Calculated properties

With SOGGA, we obtain for Ba₂CuAgN [No. 123] (remark: without LO-TO splitting) a maximum zone-center phonon frequency (no LO-TO splitting) of 663 cm⁻¹. With PBEsol, we obtain for LiBiS₂ [No. 166] (+1.5% biaxial strain in the (0001) plane, other dimensions held) a lowest Γ-point phonon frequency excluding acoustic modes (imaginary reported as negative) of 73.48 cm⁻¹. With PBEsol, we obtain for KCdP [No. 194] a me* of 0.04 m_0. Calculations on Ag₂CdGeS₄ [No. 121] (+2% uniaxial strain along [100], other dimensions held) with PBEsol yield a lowest Γ-point phonon frequency excluding acoustic modes (imaginary reported as negative) of 38.43 cm⁻¹. With r2SCAN, we obtain for w-BAs a mean atomic volume of 13.7 Å³/atom. Experiment gives BAs (F-43m) a volume of 13.63 Å³/atom (diffraction). With PBEsol, we obtain for Sc₂HfInC [No. 123] (+1% uniaxial strain along [110]) (remark: without LO-TO splitting) a maximum zone-center phonon frequency (no LO-TO splitting) of 556 cm⁻¹. Calculations on ordered In₀.₄Ga₀.₄Al₀.₂N [No. 160] with LDA yield a reciprocal of the direction-averaged inverse hole effective mass of 0.319 m_0. With LDA, we obtain for Ca₂MgPAs [No. 36] (+0.8% biaxial strain in the (010) plane) a mean atomic volume of 23.3 Å³/atom. With r2SCAN, we obtain for Sn₃Ge₄C [No. 156] (+2% uniaxial strain along [0001]) a mean atomic volume of 24.3 Å³/atom. With LDA, we obtain for Ti₂Zn [No. 189] a DOS near EF (about ±0.2 eV) of 1.368 states/eV per atom. Calculations on MnRh₂Al₃ [No. 123] (on the lattice of MnCo2Al3) with AM05 yield a DOS near EF (about ±0.2 eV) of 0.468 states/eV per atom, a spin polarization P close to the Fermi level of -65.78 % and a largest on-site spin moment of 1.474 Bohr magnetons. Calculations on FeCo₅ [No. 189] with optB88-vdW (remark: doubtful: it includes the strain energy of another functional's geometry) yield a formation energy per atom of 0.04 eV per atom. With PBEsol, we obtain for HfSiO4 [P4/nbm] (remark: without LO-TO splitting) a maximum zone-center phonon frequency (no LO-TO splitting) of 896 cm⁻¹. When HfSiO4 (I41/amd) is measured, the highest zone-centre phonon is 1018 cm⁻¹ (Raman spectroscopy). With r2SCAN, we obtain for BeCuGaS₃ [No. 8] (remark: doubtful) a reciprocal of the direction-averaged inverse hole effective mass of 1.166 m_0. With SCAN+rVV10, we obtain for L12 CrPt3 [Pm-3m] a mean atomic volume of 14.2 Å³/atom. Measurements on it find a volume of 14.52 Å³/atom (diffraction). With SCAN, we obtain for Mg4AuSn [I422] a DOS near EF (about ±0.2 eV) of 0.360 states/eV per atom.